First-principles data

At the SevenNet-0 (machine-learned potential) level, Ta4NiAl11 [C222] (+2% biaxial strain in the (001) plane) shows a mean atomic volume of 16 Å3/atom. According to DFT (PBEsol), AlW₄N₅ [I4/m] (external pressure of 3 GPa) has a mean atomic volume of 10 Å3/atom. At the r2SCAN meta-GGA level, PdNi₃ [Fm3̄m] (external pressure of 5 GPa) shows a mean atomic volume of 12 Å3/atom. According to DFT (PBE), SnCu₂BaSe₄ [Ama2] (-2.4% isotropic strain within the (100) plane) has a mean atomic volume of 27 Å3/atom. As measured, unstrained SnCu2BaSe4 (Ama2) has a volume of 26.37 Å³/atom (298 K, diffraction). At the MACE-MPA-0 (machine-learned potential) level, InSc3O6 [R3] shows a mean atomic volume of 12 Å3/atom. At the SevenNet-l3i5 (machine-learned potential) level, MgCdZnO3 [P-3m1] shows a mean atomic volume of 11 Å3/atom. At the PET-OMAD-S (machine-learned potential) level, Ge3Si [P-3m1] (-1% biaxial strain in the (11-20) plane) shows a mean atomic volume of 22 Å3/atom. At the DFT (PBE) level, HfVO4 [I-4m2] (-3% biaxial strain in the (001) plane) shows a mean atomic volume of 12 Å3/atom. According to PET-MAD-S 1.6 (machine-learned potential), ZnAgYP₂ [P3m1] has a mean atomic volume of 19 Å3/atom. At the DFT (PBE) level, AlGa₆N₇ [C2/m] shows a mean atomic volume of 10 Å3/atom. According to PBE+D3(BJ), ordered ZnSiSe₁.₅Te₁.₅ [Cm] has a mean atomic volume of 25 Å3/atom. According to PET-OMat-S (machine-learned potential), Pb₇S₄Se₃ [R3̄m] (ε_[0001] = +0.75%, uniaxial) has a mean atomic volume of 28 Å3/atom.